Within the Wannier-Mott model (on r2SCAN's masses and permittivity), rutile GeO2 in P42/mnm (remark: by the Wannier-Mott model) is found to have a calculated exciton binding energy E$_{b}$ accounted for in the optical band gap of 0.18 eV. Experiment gives Li2CdSnSe4 (Pna21) a band gap of 2.2 eV (powder, diffuse reflectance). Within r2SCAN+rVV10, Li$_{2}$CdSnSe$_{4}$ in Pna2$_{1}$ is found to have a calculated bandgap energy of 1.99 eV. Interstitial F in Ti5Si3 in P63/mcm was studied in r2SCAN, where its binding energy (BE) of one additional F atom equals 4.26 eV, its V(host + one F atom) − V(host) equals 1.6 Å3 and its change in total magnetic moment of the cell on adding one F atom equals 0.00 μB. Within r2SCAN+rVV10, ordered NaBr$_{0.5}$Cl$_{0.5}$ in R$\bar{3}$m is found to have a magnetic moment per atom of 0.00 μB per atom.